Computed values

Task: estimate the PET-MAD-S 1.6 (machine-learned potential) result for monoclinic AlIn₃Ga₂P₂Sb₄ (C2).
Answer: shear modulus (Hill average) 27.64 GPa, Young's modulus (Hill average) 70.54 GPa, highest zone-centre vibration of the computed cell 362.4 cm⁻¹, energy of mixing from In2GaPSb2 and Al2GaPSb2 in the I-4m2 structure 1.667 meV/atom, Poisson's ratio (Hill average) 0.276 and Vickers hardness (empirical estimate) 4.174 GPa

Q: What does PBEsol give for the (001) surface plane of orthorhombic TiO₂ (Pnma) (13.5 Å film)?
A: The mean distance to the nearest neighbour is 1.834 Å, the distance between the film's outermost nuclei is 12.32 Å and the shortest distance between two atoms is 1.774 Å.

Task: estimate the PBEsol result for the (110) surface plane of tetragonal SnPbS₂ (P4/mmm) (11.8 Å film).
Answer: surface energy 0.16 J/m2

Q: What does PBE give for the (010) surface plane of monoclinic Al₄As₃F₃ (Cm) (5.9 Å film)?
A: The surface energy is 0.48 J/m2.

Task: estimate the HSE06 result for the (010) surface plane of orthorhombic Pb₃Sn₂Se₂Te₃ (Imm2) (12.5 Å film).
Answer: theoretical smallest direct gap 0.883 eV

Q: What does revPBE+D3(BJ) give for triclinic Al₅InAs₃P₃ (P1) (remark: doubtful: it includes the strain energy of another functional's geometry)?
A: The energy of mixing from Al5InP6 and Al5InAs6 in the Cm structure is 1.918 meV/atom.

Q: What does r2SCAN give for triclinic NbTa₂VSe₈ (P1̄) (remark: not the ground state)?
A: The density is 7.091 g/cm³, the mean distance to the nearest neighbour is 2.543 Å, the lattice constant a is 6.469 Å, the lattice constant b is 6.790 Å, the lattice constant c is 6.798 Å and the mean distance from V to its 6 nearest neighbours is 2.570 Å.

Q: What does PBEsol give for the (010) surface plane of orthorhombic NbW₃ (Cmmm) (4.5 Å film)?
A: The density of states within about 0.2 eV of the Fermi level is 0.924 states/eV per atom.

Task: estimate the optB86b-vdW result for a freestanding sheet of rhombohedral C (R3̄m) (4 layers).
Answer: cleavage energy 0.45 J/m2

Q: What does LDA give for the (110) surface of MgZnO2 (P4/mmm) (10.6 Å film) (remark: doubtful: it includes the strain energy of another functional's geometry)?
A: The surface energy is 1.08 J/m2.

Task: estimate the PBE result for the (010) surface plane of orthorhombic PtPdSi₂ (Pmc2₁) (6.1 Å film).
Answer: mean distance to the nearest neighbour 2.391 Å, distance between the film's outermost nuclei 4.771 Å and shortest distance between two atoms 2.359 Å

Task: estimate the PBE result for the (110) surface of rock-salt AlAs (Fm-3m) (13.0 Å film) (remark: doubtful: it includes the strain energy of another functional's geometry).
Answer: surface energy 0.63 J/m2

Q: What does r²SCAN+rVV10 give for the (112̄0) surface plane of Zr₂CS MAX phase (6.8 Å film)?
A: The density of states within about 0.2 eV of the Fermi level is 0.523 states/eV per atom.

Task: estimate the SevenNet-l3i5 (machine-learned potential) result for orthorhombic ZrGe₂SiO₈ (Cmmm).
Answer: energy of formation -2.17 eV/atom

Task: estimate the PBE result for the (001) surface of Sc2InN3 (Immm) (9.7 Å film).
Answer: mean distance to the nearest neighbour 2.151 Å, distance between the film's outermost nuclei 8.147 Å and shortest distance between two atoms 2.118 Å

Task: estimate the PBEsol result for the (11-20) surface of Ru2Ni (P-3m1) (6.6 Å film).
Answer: mean distance to the nearest neighbour 2.475 Å, distance between the film's outermost nuclei 5.028 Å and shortest distance between two atoms 2.382 Å

Task: estimate the r²SCAN+D3(BJ) result for trigonal Cu₃Bi₂ (P3̄m1) (remark: doubtful).
Answer: density of states within about 0.2 eV of the Fermi level 0.381 states/eV per atom

Q: What does PBEsol give for the (100) surface plane of monoclinic Li₂Ag₅ (C2/m) (9.7 Å film)?
A: The surface energy is 1.13 J/m2.

Experiment gives CdTe (cubic, F-43m) an electron affinity of 4.28 eV.
Task: estimate the HSE03 result for the (101̄0) surface plane of hexagonal CdTe (P6₃mc) (7.9 Å film).
Answer: electron affinity 3.61 eV

Q: What does PBEsol give for hexagonal AuCuSn₂ (P6̄m2)?
A: The elastic constant C33 is 169.9 GPa and the elastic constant C44 is 42.56 GPa.

Q: What does PBEsol give for orthorhombic Li₃PS₂Se₂ (Fmm2)?
A: The theoretical band gap is 2.18 eV.

Task: estimate the HSE06 result for a freestanding sheet of LuTlPI (remark: doubtful).
Answer: ionization energy 6.02 eV

Task: estimate the PBE+D3(BJ) result for rhombohedral MgIn₂Se₄ (R3̄m).
Answer: hole mass (harmonic mean over directions) 1.382 m_e

Experimentally, BaI2 (Pnma) has a = 8.922, b = 5.304, c = 10.695 Å (quoted from Brackett et al., on the paper's own axes) and a density of 5.15 g/cm³ (printed as specific gravity).
Q: What does PBE give for orthorhombic BaI2 (Pnma)?
A: The lattice constant a is 8.990 Å, the lattice constant b is 5.443 Å, the lattice constant c is 10.87 Å, the density is 4.885 g/cm³, the mean distance to the nearest neighbour is 3.552 Å and the shortest distance between two atoms is 3.534 Å.

Q: What does rSCAN give for a neutral vacancy on the nitrogen sublattice (VN) in WC-type NbN (P6̄m2) (36-atom cell, Nb-rich) (remark: doubtful: it includes the strain energy of another functional's geometry)?
A: The defect formation energy is 2.09 eV.

Task: estimate the PET-OMat-S (machine-learned potential) result for a neutral germanium-on-tellurium antisite defect (GeTe) (next to 6 Ge) in trigonal Sc₂Ge₂Te₅ (P3̄m1) (36-atom cell, from the pure elements) (remark: doubtful: it includes the strain energy of another functional's geometry).
Answer: defect formation energy 0.60 eV

Q: What does r2SCAN give for a neutral Zr vacancy in Hf2ZrCN2 (P-3m1) (24-atom cell)?
A: The mean outward shift of the defect site's first shell of neighbours is 0.097 Å and the largest shift of a host atom is 0.098 Å.

Q: What does rSCAN give for orthorhombic ordered W₀.₅Mo₀.₅Te₂ (Pmma) (remark: doubtful)?
A: The mean electron mass is 0.48 m_e.

Task: estimate the r2SCAN result for monoclinic Pd₃Pt₃Si₂Ge (Pm).
Answer: density of states within about 0.4 eV of the Fermi level 0.194 states/eV per atom and energy of mixing from PdPtGe and PdPtSi in the P1 structure -10.72 meV/atom

Task: estimate the LDA result for orthorhombic YAl₃N₄ (Cmmm).
Answer: theoretical band gap 1.62 eV

Task: estimate the PBE result for MgGeAsP (I212121).
Answer: volume 24.0 Å³/atom

Task: estimate the PBEsol result for the (101̄0) surface plane of C14 ZrMn₂ (P6₃/mmc) (4.2 Å film).
Answer: mean distance to the nearest neighbour 2.447 Å, distance between the film's outermost nuclei 3.234 Å and shortest distance between two atoms 2.191 Å